Computed values

- TiF3, free-standing 2D crystal: HSE06 hybrid DFT theoretical VBM–CBM gap 2.92 eV
- trigonal ordered Ga0.75In0.25P (P3m1, No. 156): PBE0@PBE theoretical VBM–CBM gap 2.38 eV
- rhombohedral GaS (R-3m, No. 166): r2SCANh theoretical VBM–CBM gap 2.39 eV [measured: GaS (3-layer polytype, R-3m): band gap = 2.55 eV (film, room-temperature photoluminescence)]
- PbRuO3 (I4/mcm): AM05 theoretical VBM–CBM gap 0.00 eV
- tetragonal AgIn (P4/mmm, No. 123), +3% biaxial strain in the (110) plane: DFT (PBEsol) theoretical VBM–CBM gap 0.00 eV
- orthorhombic Au3TaS2Te2 (Cmm2, No. 35), -0.8% biaxial strain in the (010) plane: DFT (PBEsol) theoretical VBM–CBM gap 0.63 eV
- hexagonal VBC (P-6m2, No. 187), +1.2% biaxial strain in the (11-20) plane: DFT-LDA theoretical VBM–CBM gap 0.00 eV
- InPS4 (I-4), -1.5% biaxial strain in the (100) plane: r2SCAN meta-GGA theoretical VBM–CBM gap 2.80 eV [measured: unstrained InPS4 (I-4): band gap = 3.44 eV]